Computed values

Formula, Symmetry, Case, expt., Method, Magnetic moment [μB per atom]
rhombohedral Mn₂S₃, R3̄c, -, -, HSEsol, 0.0
ZrW3CrN5, R3m, -, -, r²SCAN, 0.3
Co2IrSi2, P3m1, -, -, BEEF-vdW, 0.2
tetragonal Fe₅Mn₂Ti, I4/mmm, -, -, LDA, 0.4
hexagonal Co₃Mn, P6₃/mmc, -1% (0001) biaxial strain, "unstrained Co0.75Mn0.25 (alloy, Fm-3m): saturation moment per atom = 0.5 μB (magnetisation)", r²SCAN, 2.2
tetragonal AlCo₂Fe, P4/mmm, at the lattice parameters of FeCo₂Sn, unstrained AlCo2Fe (Fm-3m): saturation moment per atom = 1.38 μB (at 4.2 or 5 K), r²SCAN, 1.3
NiRh7Pd2, C2, +0.8% biaxial strain in the (001) plane, -, r²SCAN, 0.3
hexagonal MnB₂, P6/mmm, at the lattice parameters of NbB₂, "unstrained MnB2 (AlB2 type, P6/mmm): saturation moment per atom = 0.0833 μB (bulk magnetic measurements)", TPSS, 1.0
orthorhombic CoTiSr₄O₈, Cmmm, at a pressure of 8 GPa, -, HSE06, 0.1
TiFe2Al, P4/mmm, "-2.25% biaxial strain in the (100) plane, other dimensions held", unstrained TiFe2Al (phase not stated): saturation moment per atom = 0.0275 μB (4.2 K), r²SCAN, 0.1
monoclinic CrMn₂Te₆, C2/m, -, -, rev-vdW-DF2, 0.9
corundum-type V₂O₃, R3̄c, sheared by +3.38% between the [0001] and [112̄0] axes, -, OFR2, 0.8
double perovskite NbCrSr₂O₆, -, ferromagnetic configuration, -, LDA+U, 0.3
orthorhombic Pd₃Co₃Fe, Imm2, at a pressure of 12 GPa, -, PBEsol, 1.3
Fe2CrCSn, P4/mmm, -, -, r²SCAN+SOC, 1.3
Eu3SnZnTe5, R3m, -, -, vdW-DF2, 2.1